HSE06 run on MnYCsS3 [Cmcm] finished: calculated band gap = 3.13 eV
HSE06 run on Re2CrMgLi2B6P12 [Cmc2_1] finished: calculated band gap = 1.27 eV
HSE06 run on Sb2O2ClF [P-1] finished: calculated band gap = 4.03 eV
HSE06 run on Li2Ge2S5 [Imm2] finished: calculated band gap = 2.31 eV
HSE06 run on Th2CuAgN2S2 [P-4m2] finished: calculated band gap = 2.08 eV
r2SCAN run on ThAl4C4 [P-3m1] finished: calculated band gap = 0.06 eV
HSE06 run on ZnGaGeN3 [P21] finished: calculated band gap = 3.13 eV [experiment: ZnGaGeN3 (alloy, P63mc): band gap = 3.03 eV (diffuse reflectance)]
r2SCAN run on wurtzite-derived cadmium germanium nitride finished: calculated band gap = 1.41 eV
HSE06 run on MoTi23N25Br12F11 [Pmm2] finished: calculated band gap = 1.26 eV
r2SCAN run on SrO2 (strontium peroxide) [Immm] finished: calculated band gap = 2.74 eV
r2SCAN run on CuAgF5 [C2/c] finished: calculated band gap = 0.70 eV
G0W0 with spin-orbit coupling run on MgIn2S4 [Imma] finished: calculated band gap = 2.34 eV
HSE06 run on hexagonal gallium telluride [P6_3/mmc] finished: calculated band gap = 0.89 eV [experiment: GaTe (P63/mmc): smallest direct gap = 1.45 eV (film, optical transmission)]
r²SCANh run on SnCd2Ge2Te3Se2 [P3m1] finished: calculated band gap = 1.29 eV
r²SCANh run on TaIrO4 [P2_12_12] finished: calculated band gap = 2.48 eV
HSE06 run on Be3SiO5 [P-1] finished: calculated band gap = 6.42 eV
r2SCAN run on ReWCaKO8 [I4_1/a] finished: calculated band gap = 3.65 eV
HSE06 run on InCd3HgTe5I [R3c] finished: calculated band gap = 1.38 eV
r²SCAN+rVV10 run on SnInSb9 [R3m] finished: calculated band gap = 0.00 eV
HSE06 run on Sn3Ag3Cu3GeSi6P12 [R3m] finished: calculated band gap = 0.57 eV
DD-r²SCANH with spin-orbit coupling run on RhFe3YAs12 [R-3] finished: calculated band gap = 0.31 eV
HSE06 run on Si2BAsO8 [P-4] finished: calculated band gap = 5.86 eV
HSE06 run on AlFeN2 [P-4m2] finished: calculated band gap = 1.89 eV
HSE06 run on GeO2 [Pbcn] finished: calculated band gap = 4.07 eV [experiment: GeO2 (rutile, P42/mnm): band gap = 4.68 eV (10 K, optical absorption)]